Computed values

Compound; Space group; System; Theory; Calculated energy band gap [eV]; measured
Sr2OTe; No. 129; under 6 GPa pressure; B3LYP; 3.11; -
zircon lutetium orthovanadate; -; uniaxial strain ∥ [110]: +1%; DD-PBE0; 4.94; LuVO4 (I41/amd): optical gap = 3.76 eV (at an unstated temperature, by optical absorption, on a single crystal)
TaNbN2; No. 164; +1.5% biaxial strain parallel to (11-20); MS-B86bl; 0.00; -
Nb2Mo5; No. 12; -; r2SCAN+rVV10; 0.00; -
Nb3WAl2C2; No. 156; -; HSE06; 0.00; -
PtNi3Si2; P-6m2; at 1.5 GPa; PBEsol; 0.00; -
CdCN2; R-3m; +3.6% shear strain between [11-20] and [0001]; HSE06; 3.56; -
Fe2Al; No. 164; -; HSE06; 0.00; -
Pb3SnTe4; No. 12; -; MS2; 0.55; -
GaAlTe3; No. 36; -; HSE12; 1.60; -
Ag2HgSiS4; No. 31; -3% biaxial strain parallel to (001); SCAN; 0.87; -
Ga3AlSe2S2; No. 156; uniaxial strain ∥ [1-100]: +2.4%; HSE06+D3; 2.03; -
Tl2Cu3Se4; Fmmm; -; rMGGAC; 0.00; -
PbBi2O6; No. 162; -; HSE06; 1.23; optical gap = 1.92 eV (PbSb2O6 type, diffuse reflectance)
SiBr3; R-3; -; LDA; 3.93; -
Ta7W; C2/m; +6.75% shear strain between [010] and [001]; PBEsol; 0.00; -
AgAs2BiSe6; -; atomically thin sheet, same cell size and shape as AgP2BiSe6; HSE06@PBE; 1.58; -
LaFeSi; No. 129; -1.5% biaxial strain parallel to (100); HSE06; 0.00; -
Ag5Au2; No. 139; +2% biaxial strain parallel to (100); HISS; 0.00; -
C4H5N3O5; P-1; -3.6% biaxial strain in the (001) plane, other dimensions held; HSE06+D3(BJ); 3.84; -
Y3GaO6; No. 36; under 10 GPa pressure; HSE06; 5.62; Y3GaO6 (Cmc21) at ambient pressure: band gap = 5.49 eV (powder, UV-visible absorption)
Li5CuO2Te; P4/mmm; -; HSE06; 2.21; -
Zr6N; No. 162; uniaxial strain ∥ [11-20]: +1%; WC; 0.00; -
Cu2CdSiS4; No. 31; under 2.5 GPa pressure; r2SCAN; 1.57; Cu2CdSiS4 (Pmn21) at ambient pressure: optical gap = 2.52 eV (at an unstated temperature, by diffuse reflectance spectroscopy)
Zr6NiSn2; No. 189; -; r2SCAN; 0.00; -
SnInBiTe4; -; sheet, +3% uniaxial strain along a shortest lattice vector; AM05; 0.30; -
In3Al3Se2Te4; Cm; -0.5% biaxial strain in the (001) plane; r2SCAN+D3(BJ); 1.49; -
PbHgSeTe; No. 99; -; HSE06; 0.00; -
TiMoRu2; No. 123; -; LDA; 0.00; -
octasulfur monoxide; No. 29; under 6 GPa pressure; LDA; 1.74; -
In4Al2Sb3As3; No. 115; -; HSE06; 0.39; -
Cu2AlGaSSe3; No. 1; -; PBEsol; 0.70; -